Simulation summary

Formula & Symmetry & System & experiment & Method & Remark & Result \\
\hline
TiSiO$_{4}$ & #119 & - & - & DFT-HSE06 & doubtful: it includes the strain energy of another functional's geometry & formation energy -3.09 eV atom⁻¹ \\
Cu$_{2}$HgZrSe$_{2}$Te$_{2}$ & #42 & biaxially strained by -1% in the (100) plane & - & DFT-PBEsol & - & strain energy per atom 1.318 meV atom⁻¹; average of the two in-plane principal stresses (tension taken as positive) -0.798 GPa \\
body-centered tetragonal In & - & (100) plane strained biaxially by +3%, remaining dimensions unchanged & - & PET-OMat-S (machine-learned potential) & - & strain energy per atom 11.15 meV atom⁻¹; average of the two in-plane principal stresses (tension taken as positive) 1.907 GPa \\
TiCo$_{5}$ & #189 & - & - & PET-OMat-S (machine-learned potential) & - & volume 11.4 Å^3/atom \\
Ba$_{2}$TaSnO$_{6}$ & #123 & under 8 GPa & - & HSE03 & - & density of states N(E) averaged over approximately E$_{F}$ ± 0.2 eV 0.178 states/eV per atom \\
wurtzite InP & #186 & [1$\bar{1}$00] axis strained by +1.5%, remaining dimensions unchanged & InP (P63mc): band gap 1.42 eV (nanostructure, 300 K, photoluminescence) & DFT-r2SCAN & - & calculated band gap E$_{g}$ 1.00 eV \\
marcasite IrN$_{2}$ & - & - & - & DFT-HSE06 & - & density of states N(E) averaged over approximately E$_{F}$ ± 0.2 eV 0.284 states/eV per atom \\
KNaMg$_{2}$Ge$_{4}$O$_{10}$F$_{2}$ & #12 & - & - & SevenNet-l3i5 (machine-learned potential) & without LO-TO splitting & highest Γ-point phonon frequency 846 1/cm \\
LaTiPt$_{2}$Al & #119 & - & - & r2SCAN-L & - & volume 20.2 Å^3/atom \\
KHSe & #160 & - & - & DFT (LDA) & - & elastic constant C$_{44}$ 11.95 GPa \\
Ti$_{2}$SnS$_{5}$Se & #156 & - & - & rVV10 & - & incompressibility 40 GPa \\
In3Ga3PAs5 & Pmm2 & - & - & mTASK & - & directional harmonic mean hole mass ⟨1/m$_{h}$*⟩⁻¹ 0.135 m₀ \\
GeSi$_{5}$ & #36 & - & - & DFT-HSE06 & - & calculated direct band gap 1.096 eV \\
SrCuAs & P-6m2 & - & - & DFT-HSE06 & - & calculated band gap E$_{g}$ 0.00 eV \\
TaCuGe & #129 & - & - & DFT-PBEsol & - & lowest ω$_{opt}$(Γ) (< 0 if imaginary) 75.53 1/cm; ab-plane electron-phonon resistivity at 300 K 41.31 μΩ·cm; e-ph resistivity at 300 K (I ∥ c) 29.74 μΩ·cm; electron-phonon coupling constant λ 0.307; mean free path of electrons at 300 K 12.47 nm \\
Na$_{2}$TlPS$_{4}$ & #121 & - & - & DFT-HSE06 & - & mass density 3.356 g cm⁻³; average distance from each atom to its closest neighbor 2.390 Å; cell length a 7.054 Å; lattice constant c 8.144 Å; average first-shell bond length around the S site 2.041 Å \\